{"compound": "YC6", "space_group": "Pm-3m, cubic", "method": "DFT-LDA", "mean atomic volume [Å^3/atom]": 8.6}
{"compound": "L10 AuCu", "space_group": "P4/mmm", "experimental value": "volume 14.39 Å³/atom (diffraction)", "method": "r²SCAN+SOC", "mean atomic volume [Å^3/atom]": 14.4}
{"compound": "zincblende cadmium(II) telluride", "space_group": "F-43m, cubic", "experimental value": "volume 34.01 Å³/atom (diffraction)", "method": "DFT (PBE)", "mean atomic volume [Å^3/atom]": 35.9}
{"compound": "sederholmite (nickel monoselenide)", "experimental value": "volume 15.51 Å³/atom (diffraction)", "method": "DFT (PBE)", "mean atomic volume [Å^3/atom]": 15.5}
{"compound": "zinc-blende GaP", "space_group": "F-43m", "experimental value": "volume 20.24 Å³/atom (diffraction)", "method": "r2SCAN meta-GGA", "mean atomic volume [Å^3/atom]": 20.6}
{"compound": "O3-NaRhO2", "space_group": "R-3m, rhombohedral", "experimental value": "volume 10.75 Å³/atom (diffraction)", "method": "PET-OMAD-S (machine-learned potential)", "mean atomic volume [Å^3/atom]": 10.7}
{"compound": "pyrite-type rhodium disulphide", "experimental value": "volume 14.52 Å³/atom (diffraction)", "method": "DFT (PBEsol)", "mean atomic volume [Å^3/atom]": 15.1}
{"compound": "BAlN2", "space_group": "P-4m2, tetragonal", "method": "MS2", "mean atomic volume [Å^3/atom]": 8.1}
{"compound": "yttrium(III) phosphide", "space_group": "Fm-3m, cubic", "experimental value": "volume 22.69 Å³/atom (diffraction)", "method": "PET-OMat-S (machine-learned potential)", "mean atomic volume [Å^3/atom]": 22.8}
{"compound": "Ta2MoN3", "space_group": "P-6m2, hexagonal", "method": "DFT-LDA", "mean atomic volume [Å^3/atom]": 10.2}
{"compound": "NiOsAl2", "space_group": "P4/mmm, tetragonal", "method": "rSCAN", "mean atomic volume [Å^3/atom]": 12.7}
{"compound": "Ga2InP3", "space_group": "P3m1, trigonal", "method": "r2SCAN meta-GGA", "mean atomic volume [Å^3/atom]": 22.2}
{"compound": "LiF", "space_group": "Fm-3m", "system": "-1% biaxial strain in the (111) plane", "experimental value": "unstrained LiF (Fm-3m): volume 8.17 Å³/atom (diffraction)", "method": "PET-MAD-S 1.6 (machine-learned potential)", "mean atomic volume [Å^3/atom]": 7.9}
{"compound": "gray antimony (Sb)", "system": "+1% (0001) biaxial strain", "experimental value": "unstrained Sb (R-3m): volume 29.99 Å³/atom (78 K, diffraction)", "method": "SevenNet-0 (machine-learned potential)", "mean atomic volume [Å^3/atom]": 32.4}
{"compound": "Ga3PN2", "space_group": "I-4m2, tetragonal", "method": "DFT (PBEsol)", "mean atomic volume [Å^3/atom]": 13.9}
{"compound": "ZrTiSi", "space_group": "R3m, rhombohedral", "method": "r2SCAN meta-GGA", "mean atomic volume [Å^3/atom]": 19.6}